compound; space group; system; theory; remark; magnetic moment [μB/atom]; lab value
CoCu2S4Si; I-42m, No. 121; -; TPSS; -; 0.0; -
B4Fe2Mo; Immm, No. 71; -; GGA-PBE; -; 0.2; -
CuF8Na4Pd; P-1, No. 2; (001) in-plane biaxial strain of +1.2%; GGA-PBEsol; -; 0.1; -
Cr2F7Na; C2/c, No. 15; -; PBE+U; -; 0.0; -
LiMg6MnO8; P4/mmm, No. 123; (100) in-plane biaxial strain of +1%; GGA-PBEsol; -; 0.2; -
La4NaNiO8; Cmmm, No. 65; -; PBE+U; -; 0.1; -
MoPtTe4; -; ultrathin sheet; BLYP; -; 0.1; -
fcc nickel; -; (001) in-plane biaxial strain of +0.75%; GGA-PBE; -; 0.7; unstrained Ni (fcc, Fm-3m): saturation moment per atom 0.62 μB
CoO7Sr3Ta; Aea2, No. 41; -; PBE+U; -; 0.0; -
CuCo2Ge2; Pmma; +1.6% biaxial strain in the (100) plane; GGA-PBE; -; 0.1; -
L10 FeNi; P4/mmm, No. 123; -1.6% [001] uniaxial strain; GGA-PBEsol; -; 1.6; unstrained Fe0.5Ni0.5 (alloy, Fm-3m): saturation moment per atom 1.65 μB (magnetisation)
SbSmTe; P4/nmm, No. 129; +0.75% shear, axes [110] and [001]; WC; -; 1.8; -
AlTe4V; -; ultrathin sheet; HSE; not the ground state; 0.2; -
vanadium disulfide; -; ultrathin sheet, under an in-plane biaxial strain of +2.4%; GGA-PBEsol; doubtful: the cells may be in different spin or electronic states, so their differences needn't come from the stated change; 0.1; -
Co3Cu3Fe2; P4mm, No. 99; (001) in-plane biaxial strain of +3.6%; GGA-PBE; -; 1.3; -
LaFeO3; R-3c; started as R3c; PBE+rVV10L; -; 0.6; LaFeO3 (orthorhombic perovskite, Pnma): saturation moment per atom 0.0088 μB (single crystal, in a saturating field, weak ferromagnetic moment of canted antiferromagnet, bulk)
Ca4Ni6O13; Fmm2, No. 42; -; PBE+U; -; 0.0; -
Cr2O10SbSr5; I4/mmm, No. 139; -; PBE+U; -; 0.0; -
Bi2FeO6Sn; Cm, No. 8; -; HSE; not the ground state; 0.4; -
SbFeCTe; Pmn21; on the lattice of RuFeCTe; GGA-PBE; -; 0.0; -
FeMnNi5Pt; Pmm2, No. 25; fixed MnFeCoNi5 cell; GGA-PBEsol; -; 1.2; -
N4Ti2VZr; P2/m, No. 10; (010) in-plane biaxial strain of +1%; GGA-PBE; -; 0.1; -
PbFe2SnO6; Fm-3m; -; GGA-PBEsol; -; 0.7; -
Cs2Fe5Sb4; Cmcm, No. 63; -; GGA-PBE; -; 1.1; -